{"formula": "Al2Ge2O7", "sg": "C2/c", "xc": "Slack's formula on r²SCAN's elastic constants", "Slack-model lattice thermal conductivity κL at room temperature [W m-1 K-1]": 7.15}
{"formula": "BaZnBi2", "sg": "I4/mmm, tetragonal", "xc": "r²SCAN+rVV10", "plasma frequency anisotropy ωp,mid/ωp,max along the principal axes": 1, "solar absorptance αs (flat surface) [%]": 51, "daylight transmittance at a film thickness of 10 nm [%]": 33.8}
{"formula": "In4AsP3", "sg": "P-43m, cubic", "case": "(100) surface plane", "xc": "r2SCAN meta-GGA", "surface energy per unit area [J/m2]": 0.9}
{"formula": "Pr5Co2B6", "sg": "R-3m, rhombohedral", "xc": "Meep, on r²SCAN", "dense-line contrast of the mask [%]": 94.1, "mask's best-focus shift between two pitches [nm]": 9.6}
{"formula": "Hf2ZnN", "sg": "P6_3/mmc, hexagonal", "case": "spin polarization neglected", "xc": "r2SCAN meta-GGA", "density [g/cm3]": 11.67, "cohesive energy Ec [eV per atom]": 5.79, "density of states at the Fermi level [per eV per atom]": 0.369}
{"formula": "Sc2TlS", "sg": "R-3m, rhombohedral", "xc": "r2SCAN meta-GGA", "density [g/cm3]": 6.45, "energy relative to competing phases [meV/atom]": 6, "cohesive energy Ec [eV per atom]": 4.54, "density of states at the Fermi level [per eV per atom]": 0.49}
{"formula": "NaMnCl4", "sg": "C2/c, monoclinic", "xc": "r²SCAN+rVV10", "density [g/cm3]": 2.60, "energy relative to competing phases [meV/atom]": 10, "cohesive energy Ec [eV per atom]": 3.29}
{"formula": "Ti3Pb", "sg": "P63/mmc", "xc": "r2SCAN meta-GGA", "magnetic moment per atom [μB per atom]": 0.0}
{"formula": "Pd5CdSb", "sg": "P4/mmm", "xc": "r2SCAN meta-GGA", "average volume per atom [Å3/atom]": 17}
{"formula": "Dy6IrSe5", "sg": "C2/m, monoclinic", "xc": "r2SCAN meta-GGA", "plasma energy ħω_p (r2SCAN) [eV]": 2.13, "line resistivity at 8 nm linewidth and 300 K (square cross-section, r2SCAN) [μΩ cm]": 134.8, "phonon-limited electrical resistivity at 77 K from the Ziman formula [μΩ cm]": 26.23, "r2SCAN Drude scattering time τ at room temperature [fs]": 8.5, "temperature coefficient of the phonon-limited resistivity at room temperature in r2SCAN [% per K]": 0.345, "resistivity anisotropy ρ_max/ρ_min (r2SCAN)": 1.82}
{"formula": "AgMgGaSe3", "sg": "Cm, monoclinic", "xc": "a photodiode's simulation (drift-diffusion, with HSE06's gap and carriers and r²SCAN+rVV10's spectrum)", "bandwidth × quantum efficiency [GHz]": 0.00, "quantum efficiency under 980 nm illumination [%]": 0.00}
{"formula": "Ta2Ge", "sg": "Pnma", "xc": "r²SCAN+rVV10", "magnetic moment per atom [μB per atom]": 0.0}
{"formula": "Li5BiS4", "sg": "P2/m, monoclinic", "xc": "r²SCAN+D4", "bulk modulus B0 [GPa]": 47}
{"formula": "Tl2SnS3", "sg": "Cmcm, orthorhombic", "xc": "HSE06 hybrid DFT", "average volume per atom [Å3/atom]": 29, "measured": "Tl2SnS3 (C2/m): volume = 27.15 Å³/atom (diffraction)"}
{"formula": "La2ReO5", "sg": "I4/m", "case": "gap: HSE06, wavelength: 589, thickness: 500", "xc": "r2SCAN meta-GGA", "theoretical Kane energy EP of the lowest direct interband transition [eV]": 0.00}
{"formula": "SrFe2OS2", "sg": "Pmmn, orthorhombic", "xc": "r2SCAN meta-GGA", "remark": "without scattering by spins", "κ_lat along the a axis at room temperature from the phonon Boltzmann equation in r2SCAN [W m-1 K-1]": 5.49, "b-axis lattice thermal conductivity at room temperature from the Boltzmann transport equation with r2SCAN [W m-1 K-1]": 3.87, "lattice thermal conductivity along [001] at room temperature obtained by solving the BTE with r2SCAN force constants [W m-1 K-1]": 3.79, "mean κ_lat at room temperature with no phonon–isotope scattering (r2SCAN phonon BTE) [W m-1 K-1]": 4.40, "phonon thermal conductivity κph in the direction where it is highest, from the Boltzmann equation with r2SCAN at room temperature [W m-1 K-1]": 5.49}
{"formula": "InAl2P3", "sg": "Cc", "xc": "strained cells' levels (r²SCAN, without spin-orbit coupling)", "electron deformation potential [eV]": 2.9}
{"formula": "C15 NbCo2", "sg": "Fd-3m", "xc": "r2SCAN meta-GGA", "density [g/cm3]": 8.99, "energy relative to competing phases [meV/atom]": 15, "cohesive energy Ec [eV per atom]": 5.36, "density of states at the Fermi level [per eV per atom]": 0.69}
{"formula": "LiTiF5", "sg": "C2/c, monoclinic", "xc": "r²SCAN+U", "shear modulus G [GPa]": 11.5, "Young modulus [GPa]": 29.4}
{"formula": "mullite-type Bi2Ga2Al2O9", "case": "(010) surface plane", "xc": "r2SCAN meta-GGA", "ionisation energy [eV]": 5.8}
{"formula": "AgZnGaPo3", "sg": "Cm, monoclinic", "xc": "Boltzmann equation in r²SCAN+rVV10", "relative coherence contribution to the lattice thermal conductivity at room temperature (dispersion-corrected r2SCAN) [%]": 6.08, "r2SCAN+vdW average phonon linewidth-to-frequency ratio at room temperature [%]": 3.8}
{"formula": "chalcopyrite AgAlSe2", "xc": "r2SCAN meta-GGA", "density [g/cm3]": 4.94, "energy relative to competing phases [meV/atom]": -49, "cohesive energy Ec [eV per atom]": 3.62, "measured": "density = 5.07 g/cm³ (chalcopyrite, X-ray)"}
{"formula": "LaSeI", "sg": "Pmmn, orthorhombic", "case": "wavelength: 193, thickness: 2000, diameter: 50, bias: 3, gap: HSE06, bands: hse06", "xc": "AMSET (on HSE06's bands)", "electron mobility (μe) in the PD [cm² V⁻¹ s⁻¹]": 2.7, "μh (photodiode) [cm² V⁻¹ s⁻¹]": 15.0}
{"formula": "SrCu2GeSe4", "sg": "Ama2", "xc": "DD-r²SCANH with spin-orbit coupling", "lowest direct band-to-band transition energy minus band gap in DD-r2SCANH [eV]": 0.14}